Compound & Space group & Case & Functional & Remark & Result & experiment \\
\hline
SrMgGe (100) surface & Pnma, orthorhombic & 3.9 Å film & HSE06 & - & calculated energy gap 0.00 eV & - \\
HgFeC$_4$N$_4$S$_4$ & I-4, tetragonal & neutral interstitial hydrogen, 28-atom cell & PBEsol & - & electronic density of states near the Fermi level (within about 0.4 eV) 0.208 states/eV per atom; spin polarisation near the Fermi level -66.11 %; net spin magnetization integrated over the cell 8.998 μB; maximum spin magnetic moment on a single atom 3.289 μB & - \\
RbZnP & P-6m2, hexagonal & selenium substituting for phosphorus, 1 in 12 & PBEsol & doubtful & substitution energy -0.38 eV & - \\
Y$_3$Ru$_2$Zn & P4/mmm, tetragonal & - & PET-OMat-S (machine-learned potential) & - & Voigt–Reuss–Hill shear modulus 31.42 GPa; Hill-averaged Young's modulus 83.59 GPa; elastic stiffness constant C$_{11}$ 148.5 GPa; elastic stiffness constant C$_{12}$ 65.82 GPa; elastic stiffness constant C$_{13}$ 50.14 GPa; elastic stiffness constant C$_{33}$ 117.3 GPa & - \\
PtAl$_3$InGa & I2$_1$2$_1$2$_1$, orthorhombic & - & PBEsol & - & atomic volume 18.8 Å^3/atom & - \\
Ga$_3$SiCN$_3$ & Pm, monoclinic & neutral nitrogen antisite on the gallium site (site 1 of 3), 32-atom cell & MS-B86bl & - & net spin magnetization integrated over the cell 2 μB; maximum spin magnetic moment on a single atom 0.812 μB & - \\
Y$_2$Pd$_3$ZnSi$_4$ & P-4m2, tetragonal & gold substituting for palladium (4-fold site), 1 in 12 & HISS & - & electronic density of states near the Fermi level (within about 0.4 eV) 0.256 states/eV per atom & - \\
ZrNi$_6$Si$_4$ & P-6m2, hexagonal & gallium substituting for silicon (6-fold site), 1 in 12 & HSE06 & - & electronic density of states near the Fermi level (within about 0.4 eV) 0.353 states/eV per atom & - \\
Ti2ZnGe3 & Amm2 & (010) surface, 9.1 Å film & r2SCAN & - & electronic density of states near the Fermi level (within about 0.2 eV) 0.739 states/eV per atom & - \\
FeBi$_2$ & I4/mcm, tetragonal & cadmium substituting for bismuth, 1 in 16 & LDA & doubtful & net spin magnetization integrated over the cell 19.55 μB & - \\
MnCo$_4$Al$_5$ & P4/mmm, tetragonal & - & r2SCAN & doubtful & total magnetic moment per atom 0.19 μ_B/atom & - \\
Sc$_4$S & R-3m, rhombohedral & - & HSE06 & - & calculated energy gap 0.00 eV & - \\
MnAlB & C2/m & (010) surface, 4.4 Å film & LDA & doubtful: it includes the strain energy of another functional's geometry & surface energy per unit area 2.89 J/m^2 & - \\
Ti$_4$PtZn & P4/mmm, tetragonal & - & SevenNet-l3i5 (machine-learned potential) & - & lowest zone-center optical phonon frequency (negative if imaginary) 91.07 1/cm & - \\
Cu2Sn3 & - & (0001) film, about 8 Å thick, with Ni for the outermost Cu & SG4 & - & calculated energy gap 0.00 eV & - \\
Sr$_2$Ag$_2$Ge (010) surface & C2/c, monoclinic & 11.9 Å film & HSEsol & - & workfunction 2.98 eV & - \\
Mg$_2$MnAu$_9$ & P4/mmm, tetragonal & neutral gold-site vacancy (site 1 of 4), 24-atom cell & HSE06 & doubtful & electronic density of states near the Fermi level (within about 0.4 eV) 0.230 states/eV per atom & - \\
RhCo (100) surface & I4$_1$/amd, tetragonal & 5.4 Å film & LDA & doubtful: it includes the strain energy of another functional's geometry & surface energy per unit area 3.36 J/m^2 & - \\
Zn$_2$Si$_2$PSb$_2$As & C2, monoclinic & - & PBEsol & - & hole effective mass (harmonic mean over directions) 0.131 mₑ; Voigt–Reuss–Hill shear modulus 38.09 GPa; Hill-averaged Young's modulus 96.16 GPa; maximum zone-centre phonon frequency ω$_{max}$ of the modelled cell 421.2 1/cm; energy of mixing ΔE$_{mix}$ (reference states: Zn$_2$Si$_2$PAs$_3$ and Zn$_2$Si$_2$PSb$_3$, both in space group C2) 30.61 meV/atom; Hill-averaged Poisson ratio 0.262 & - \\
LaTi$_3$O$_7$ & P2$_1$/m, monoclinic & chlorine substituting for oxygen (site 5 of 7), 1 in 28 & mBEEF & doubtful: it includes the strain energy of another functional's geometry & substitution energy 4.49 eV & - \\
Pt7Cu & Fm-3m & - & LDA (VWN) & - & electronic density of states near the Fermi level (within about 0.4 eV) 1.150 states/eV per atom & - \\
ZrAu$_2$ & I4/mmm, tetragonal & - & r²SCAN+SOC & - & atomic volume 18.6 Å^3/atom & - \\
Tl2Cu2ZrS4 & C2/m & - & r2SCAN & - & formation energy per atom -0.92 eV atom⁻¹ & - \\
LaVNiP2 & I-4m2 & neutral La vacancy, 25-atom cell, from the pure elements & HSE06 & doubtful: it includes the strain energy of another functional's geometry & formation energy 3.95 eV & - \\
CdP2 & Pna21 & Fe substituting for Cd, 25% Fe & HSE06 & - & calculated largest energy gap near the Fermi level 1.651 eV; calculated E$_{gap}$ (HOMO-LUMO) 1.651 eV; net spin magnetization integrated over the cell 4 μB; maximum spin magnetic moment on a single atom 3.521 μB & undoped CdP2 (P43212): band gap 2.06 eV (single crystal, 300 K) \\
ordered BaIn$_{2.5}$Ga$_{1.5}$ & C222, orthorhombic & aluminum substituting for indium (site 2 of 4), 1 in 15 & r2SCAN & - & lattice parameter a 6.799 angstrom; b-axis lattice constant 6.810 angstrom; c-axis length 11.61 angstrom; ⟨d⟩ from the doped site to its 4 NNs 2.867 angstrom; ΔV/V (per-atom volumes) -1.072 % & - \\
KBiSTe (11-20) surface & R3m, rhombohedral & 6.4 Å film & r2SCAN & - & CBM depth below vacuum 3.29 eV & - \\
CsCdTlCl6 & P312 & (11-20) surface, 10.2 Å film & PBEsol & - & surface energy per unit area 0.15 J/m^2 & - \\
Ti$_2$Ru & I4/mmm, tetragonal & - & r²SCAN+rVV10 & - & atomic volume 15.0 Å^3/atom & - \\
NbV$_2$Ga$_2$ & P4/mbm, tetragonal & - & vdW-DF-cx & - & electronic density of states near the Fermi level (within about 0.4 eV) 0.611 states/eV per atom & - \\
CaRhGa$_3$ (100) surface & I4mm, tetragonal & 8.4 Å film & PET-OMat-S (machine-learned potential) & - & surface energy per unit area 0.73 J/m^2 & - \\
GeBi$_2$Te$_4$ & R-3m, rhombohedral & molybdenum substituting for bismuth, 1 in 8 & r²SCAN+rVV10 & - & lattice parameter a 4.313 angstrom; c-axis length 41.75 angstrom; ⟨d⟩ from the doped site to its 6 NNs 2.868 angstrom; ΔV/V (per-atom volumes) -1.533 % & - \\